Simulation summary

| Compound | Symmetry | Case | Theory | Remark | Result | experimental value |
|---|---|---|---|---|---|---|
| ZrAg2 | I4/mmm | on the lattice of YAg2 | DFT (r2SCAN) | - | resistivity times mean free path, ρλ (in the basal plane) 31.39 10⁻¹⁶ Ω m² | - |
| ordered GaP0.4As0.6 | C2 | - | hybrid DFT (HSE06) | - | calculated smallest direct gap 1.934 eV | GaP0.4As0.6 (alloy, F-43m): band gap = 1.91 eV (300 K) |
| FeAl | Imma | +1% biaxial strain parallel to (001) | r2SCAN+rVV10 | - | net magnetic moment 1.1 μB per atom | - |
| HfAu2Ga | P4/mmm | - | DFT (LDA) | - | density of states within about 0.2 eV of the Fermi level 0.663 states/eV per atom; mean Fermi velocity 5.319 10⁵ m/s | - |
| InPbI2Br | Cm | - | hybrid DFT (HSE06) | - | calculated band gap 2.4 eV | - |
| RbScGeCl6 | P312 | -1.5% biaxial strain parallel to (10-10) | MACE-MPA-0 (machine-learned potential) | without LO-TO splitting | highest zone-center phonon frequency 283 cm⁻¹ | - |
| InAl2P3 | I-4m2 | +1% biaxial strain in the (001) plane | PET-OMat-S (machine-learned potential) | - | volume 23 Å³ per atom | - |
| ordered In0.5Ga0.5S0.75Se0.25 | Cm | (100)-plane biaxial strain: +3%, cell clamped out of plane | HSE06+D3(BJ) | without LO-TO splitting | highest zone-center phonon frequency 332 cm⁻¹ | - |
| K2Mg2AsP | P4mm | 1 + 1 superlattice | DFT-PBEsol | - | static dielectric constant 12 | - |
| MgPt6Ga | P4/mmm | - | hybrid DFT (HSE06) | - | volume 15 Å³ per atom | - |
| Al3GaN2PAs | Cm | - | DFT-PBEsol | - | formation energy -0.5 eV per atom | - |
| Be2HgZnTe4 | Pmm2 | - | B1WC | - | calculated smallest direct gap 2.257 eV | - |